Calculated properties

Crystal & Symmetry & Theory & Remark & Result & measured \\
\hline
chalcopyrite MgSiAs₂ & - & hybrid DFT (HSE06) & - & calculated least direct gap 1.81 eV & band gap = 1.83 eV \\
Sr3AuPO2 & P4mm & DFT (r2SCAN) & - & calculated least direct gap 1.51 eV & - \\
C₂₀H₁₈O₂N₄ & C2/m & HSE06+D3 & - & calculated least direct gap 1.74 eV; density 1.31 g/cm³; energy above competing phases 389 meV/atom & - \\
URb₂O₄ & I4/mmm & hybrid DFT (HSE06) & - & calculated least direct gap 4.02 eV; density 5.91 g/cm³; energy above competing phases -86 meV/atom & - \\
Ge₂ON₂ & Pnnm & hybrid DFT (HSE06) & - & calculated least direct gap 4.04 eV; calculated band gap with spin-orbit coupling 4.04 eV & - \\
ZrSeS2 & P21/m & hybrid DFT (HSE06) & - & calculated least direct gap 1.34 eV; calculated band gap with spin-orbit coupling 1.23 eV & - \\
stannite HgCu₂SiTe₄ & I4̄2m & r²SCANh & - & calculated least direct gap 0.86 eV; density 6.44 g/cm³; energy above competing phases -14 meV/atom & density = 6.5416 g/cm³ (tetragonal, calculated from X-ray cell) \\
SmRb₃Sb₂ & Ibam & hybrid DFT (HSE06) & 4f levels left out & calculated least direct gap 1.47 eV; calculated band gap with spin-orbit coupling 1.43 eV & - \\
LaSbTe₃ & P2₁/m & r²SCAN+rVV10 & - & calculated least direct gap 0.22 eV & - \\
Sc₂Ca₂O₅ & Cmcm & hybrid DFT (HSE06) & - & calculated least direct gap 5.07 eV & - \\
wurtz-stannite MgCu₂SiS₄ & - & hybrid DFT (HSE06) & - & calculated least direct gap 3.07 eV & band gap = 3.2 eV (powder, UV/Vis/NIR diffuse reflectance) \\
Ni₂Mg₄SiO₈ & I4/mmm & r²SCAN+U & - & calculated least direct gap 3.93 eV & - \\